{"compound": "K2PbSnO3", "space_group": "C2", "method": "SevenNet-l3i5 (machine-learned potential)", "volume [Å³ per atom]": 22.5}
{"compound": "Co2Pt3Al5", "space_group": "Cmmm", "method": "rev-vdW-DF2", "remark": "doubtful: it includes the strain energy of another functional's geometry", "formation energy [eV per atom]": -0.77}
{"compound": "InLiSe", "space_group": "P4/mmm", "method": "MACE-MPA-0 (machine-learned potential)", "volume [Å³ per atom]": 26.3}
{"compound": "Ru", "method": "EAM (force field)", "volume [Å³ per atom]": 13.6, "experiment": "volume = 13.57 Å³/atom (diffraction)"}
{"compound": "CsCl-type ZrRh", "method": "PBEsol", "density of states within about 0.2 eV of the Fermi level [states/eV per atom]": 0.930, "mean Fermi velocity [10⁵ m/s]": 5.607}
{"compound": "Ca3Ag3P2Bi", "space_group": "P-6", "method": "PET-OMat-S (machine-learned potential)", "shear modulus (Hill average) [GPa]": 30.19, "Young's modulus (Hill average) [GPa]": 76.54, "elastic constant C11 [GPa]": 93.29, "elastic constant C12 [GPa]": 37.23, "elastic constant C13 [GPa]": 33.79, "elastic constant C33 [GPa]": 98.03}
{"compound": "Ga2AlSb3", "space_group": "I-4m2", "method": "PBEsol", "bulk modulus [GPa]": 52}
{"compound": "Ga2Si2O7", "space_group": "Fd-3m", "system": "under 6 GPa", "method": "PW91", "calculated smallest direct gap [eV]": 2.407}
{"compound": "CuAlAsI", "system": "two-dimensional structure, +2.4% in-plane biaxial strain", "method": "PBE", "remark": "doubtful", "work function [eV]": 4.30}
{"compound": "MnFeNi2", "space_group": "Pmmm", "method": "MACE-MPA-0 (machine-learned potential)", "formation energy [eV per atom]": -0.04}
{"compound": "RuIrSi4", "space_group": "P4/mmm", "system": "with the lattice vectors of RuCoSi4", "method": "r²SCAN", "density of states within about 0.2 eV of the Fermi level [states/eV per atom]": 0.440}
{"compound": "MgZnO2", "space_group": "P3m1", "system": "(0001)-plane biaxial strain: +1%", "method": "GW (G0W0 from PBE)", "calculated band gap [eV]": 3.38, "experiment": "Mg0.5Zn0.5O (alloy): band gap = 4.5 eV (film, metastable solid solution)"}